At the PBEsol level, Chevrel-phase Mo6PbS8 (+3% biaxial strain in the (0001) plane) (remark: doubtful) shows an electronic density of states near the Fermi level (within about 0.4 eV) of 0.506 states/eV per atom.
According to r²SCAN, Pt8GeSi7 in Cm (on the lattice of Ni8GeSi7) has an electronic density of states near the Fermi level (within about 0.4 eV) of 0.199 states/eV per atom.
At the LDA level, Mn5CdTe in P4/mmm shows an electronic density of states near the Fermi level (within about 0.4 eV) of 0.975 states/eV per atom and a highest spin magnetic moment among all atomic sites of 2.910 Bohr magnetons.
According to LDA, VTaGe4 in Pmc21 has an electronic density of states near the Fermi level (within about 0.4 eV) of 0.564 states/eV per atom.
According to r²SCAN, ordered Sn0.375Ge0.625 in Pm (at 2 GPa) has an electronic density of states near the Fermi level (within about 0.4 eV) of 0.047 states/eV per atom.
At the PBE level, RuCu2Al6 in Cmmm shows an electronic density of states near the Fermi level (within about 0.4 eV) of 0.439 states/eV per atom.
At the PW91 level, antiperovskite Mn3GaC (spins ferromagnetic) shows an electronic density of states near the Fermi level (within about 0.4 eV) of 0.930 states/eV per atom, a spin polarisation in the vicinity of the Fermi level of -36.84 % and a highest spin magnetic moment among all atomic sites of 2.133 Bohr magnetons. Measurements on Mn3GaC (Pm-3m) find an ordered moment of 1.54 μB (powder, for Mn, 150 K, neutron diffraction).
At the PBEsol level, TaMo5N6 in C2/m (at 4 GPa) shows an electronic density of states near the Fermi level (within about 0.4 eV) of 0.426 states/eV per atom.
At the r²SCAN level, Mn3Co2Ni7 in P2/m shows an electronic density of states near the Fermi level (within about 0.4 eV) of 0.697 states/eV per atom, a spin polarisation in the vicinity of the Fermi level of -32.84 % and a highest spin magnetic moment among all atomic sites of 3.399 Bohr magnetons.
According to WC, Ag2CoSn in Pm (spins alternating (010) planes) has an electronic density of states near the Fermi level (within about 0.4 eV) of 0.754 states/eV per atom and a highest spin magnetic moment among all atomic sites of 1.416 Bohr magnetons.
According to r²SCAN, Hf2NbTi5Si8 in Pmm2 (+2.4% biaxial strain in the (010) plane, other dimensions held) has an electronic density of states near the Fermi level (within about 0.4 eV) of 0.535 states/eV per atom, an energy difference ΔE with respect to the unstrained lattice of 15.12 meV atom⁻¹ and a ⟨σ_∥⟩ (tension positive) of 6.172 GPa.
At the PBEsol level, Mo5B2Si (T2) shows an electronic density of states near the Fermi level (within about 0.4 eV) of 0.622 states/eV per atom.
According to LDA, Cu4Zn4AsP3 in P-43m (+1.5% biaxial strain in the (001) plane) has an electronic density of states near the Fermi level (within about 0.4 eV) of 0.094 states/eV per atom and a ⟨σ_∥⟩ (tension positive) of 1.242 GPa.
At the WC level, GeWO5 in Amm2 (remark: doubtful) shows an electronic density of states near the Fermi level (within about 0.4 eV) of 0.120 states/eV per atom.
According to PBEsol, TiVO4 in P-421m (+2% uniaxial strain along [110], other dimensions held) has an electronic density of states near the Fermi level (within about 0.4 eV) of 0.387 states/eV per atom, a spin polarisation in the vicinity of the Fermi level of 81.66 %, a highest spin magnetic moment among all atomic sites of 0.808 Bohr magnetons, an energy difference ΔE with respect to the unstrained lattice of 4.854 meV atom⁻¹ and a uniaxial stress (tension positive) of 7.340 GPa.
At the PBEsol level, ordered ZrSi0.875Ge0.125 in C2/m shows an electronic density of states near the Fermi level (within about 0.4 eV) of 0.438 states/eV per atom.